Computed values

We ran MEAM (force field) on L12 PdCu3 (Pm-3m) (+1% biaxial strain in the (001) plane) and found that its atomic volume is 12.1 Å^3/atom. In the lab, unstrained PdCu3 (Pm-3m) shows a volume of 12.56 Å³/atom (diffraction).

When TaVSi2 (R-3m) is calculated with MACE-MPA-0 (machine-learned potential), the G_Hill is 64.75 GPa, the modulus of elasticity (Hill average) is 165.0 GPa, the stiffness matrix element C11 is 219.1 GPa, the stiffness matrix element C12 is 48.33 GPa, the stiffness matrix element C13 is 102.6 GPa and the stiffness matrix element C33 is 150.3 GPa.

When MgRuP2 (R3m) is calculated with r²SCAN, the density is 3.798 g/cm³, the average distance from each atom to its closest neighbor is 2.303 angstrom, the a-axis lattice constant is 3.798 angstrom, the lattice parameter c is 19.67 angstrom and the average distance from the Mg site to its 4 nearest neighbors is 2.520 angstrom.

We ran LDA on nickel monoantimonide (Fm-3m) and found that its atomic volume is 17.1 Å^3/atom. When NiSb (P63/mmc) is measured, the volume is 17.22 Å³/atom (diffraction).

When hcp metallic silver (P6_3/mmc) is calculated with GGA-PBE, the atomic volume is 17.8 Å^3/atom. In experiments on it, the volume is 17.81 Å³/atom (diffraction).

When ordered Ge0.5Si0.5C (P-6m2) (+1.5% biaxial (0001) strain at constant perpendicular cell length) is calculated with MACE-MPA-0+D3(BJ) (machine-learned potential) (remark: doubtful: it relaxed to a cell whose proportions differ from the given one's by over 8%), the strain energy per atom is 10.39 meV per atom and the direction-averaged in-plane stress σ_ip (positive for tension) is 6.846 GPa.

We ran GGA-PBEsol on the barium aluminum hafnium oxide BaAl2HfO6 (R32) (remark: doubtful) and found that its average distance from the Hf site to its 3 nearest neighbors is 2.046 angstrom.

When hafnium(IV) oxide (Pca2_1) (-1.2% (001) biaxial strain) is calculated with GGA-PBEsol, the first-shell Hf bond distance (max.) is 2.199 angstrom and the ε_zz (z normal to the (001) plane) is 0.819 %.

When NbMoCN (P3m1) is calculated with LDA (remark: doubtful: it includes the strain energy of another functional's geometry), the formation enthalpy is -0.66 eV atom⁻¹.

When SnSi3Ge4 (Amm2) (-1% biaxial strain in the (001) plane) is calculated with GGA-PBEsol, the computed bandgap energy is 0.00 eV.

When As8Se9 (R-3m) is calculated with PBE+D3(BJ), the density is 5.779 g/cm³, the average distance from each atom to its closest neighbor is 2.645 angstrom, the a-axis lattice constant is 3.777 angstrom, the lattice parameter c is 91.39 angstrom and the average distance from the Se site to its first coordination shell is 2.775 angstrom.

When AlB3N4 (Imm2) is calculated with GGA-PBEsol, the computed bandgap energy is 2.20 eV.

We ran LDA on CaH2O2 (P-3m1) (+4.5% biaxial strain in the (0001) plane) and found that its mean high-frequency relative permittivity is 2.768, its zero-frequency electronic refractive index (directional average) is 1.664 and its optical birefringence (extraordinary minus ordinary) is -0.099. When unstrained CaH2O2 (P-3m1) is measured, the refractive index is 1.574 (at 589 nm). When unstrained CaH2O2 (portlandite, P-3m1) is measured, the size of the birefringence is 0.029 (optically negative).

When GeSc2Te4 (I-4m2) is calculated with SevenNet-l3i5 (machine-learned potential), the formation enthalpy is -0.82 eV atom⁻¹.

When hexagonal Gd2O3 (P-3m1) (+1% biaxial strain in the (0001) plane) is calculated with GGA-PBEsol, the maximum local spin moment is 6.778 μB, the strain energy per atom is 2.119 meV per atom and the direction-averaged in-plane stress σ_ip (positive for tension) is 2.639 GPa.

When ordered Si1.5Ge1.5N4 (Pm) (+0.5% (001) biaxial strain) is calculated with LDA, the computed minimum vertical band gap is 3.300 eV.